First-principles data

According to GGA-PBEsol, Au₅Co₄In in No. 123 (on the lattice of Co4Pt5In) has a mean distance to the nearest neighbour of 2.624 Å and a mean distance from the Au site to its 12 nearest neighbours of 2.694 Å. At the rMS-RPBEl level, Zr2CoZn in P4/mmm (remark: not the ground state; doubtful) shows a density of states within about 0.2 eV of the Fermi level of 0.770 states/eV per atom and a mean Fermi velocity of 3.104 10⁵ m/s. According to r²SCAN, Pt₄Rh₃ in No. 71 (-1.2% uniaxial strain along [001]) has a density of states within about 0.2 eV of the Fermi level of 1.716 states/eV per atom, an energy relative to the unstrained cell of 1.944 meV/atom and a uniaxial stress, positive in tension of -3.759 GPa. At the SCAN level, SSe₂TeZn₄ in No. 1 (remark: doubtful: it includes the strain energy of another functional's geometry) shows an energy of formation of -0.7 eV per atom. At the vdW-DF3-opt1 level, Au₂GeLaSb in No. 129 shows a computed band gap of 0.0 eV. At the HSE level, HfPt2SSe5 in P3m1 shows a computed smallest direct gap of 1.413 eV. According to N12, Ru₄Ta₃Zn in No. 166 has an energy of formation of -0.4 eV per atom. At the GGA-PBEsol level, HfK₂O₆Ru in No. 225 shows a density of states within about 0.2 eV of the Fermi level of 0.487 states/eV per atom, a spin polarisation near the Fermi level of 5.28 % and a largest spin moment on one atom of 0.108 μB. At the r²SCAN level, Be₅Cd₃Te₈ in No. 160 shows a hole mass (harmonic mean over directions) of 0.412 m_e. According to GGA-PBEsol, naldrettite (Pd₂Sb) has an energy of formation of -0.5 eV per atom. At the rVV10 level, 2H-NbSe2 in P63/mmc shows a volume of 23 Å³ per atom. Experimentally, it has a volume of 21.44 Å³/atom (diffraction). According to r2SCAN+SOC, AsFe₃ in No. 223 has a net moment of 2.0 μB per atom. At the GGA-PBEsol level, HgMg₄Se₂Te₃ in No. 160 (+1.6% uniaxial strain along [11-20]) shows a mean electron mass of 0.11 electron masses. According to r2SCAN+D3(BJ), Ga7AlTe2Se6 in P3m1 (+1% uniaxial strain along [1-100]) has a mean transverse strain of -0.238 %. At the GGA-PBEsol level, MgNi₄Ti₃ in No. 166 shows a lowest optical phonon at the zone centre (negative if imaginary) of 85.47 cm⁻¹. According to HISS, AgCuMn₄Pt₂ in No. 21 (+1% biaxial strain in the (001) plane) has a density of states within about 0.2 eV of the Fermi level of 0.277 states/eV per atom, a spin polarisation near the Fermi level of -1.13 % and a largest spin moment on one atom of 4.431 μB.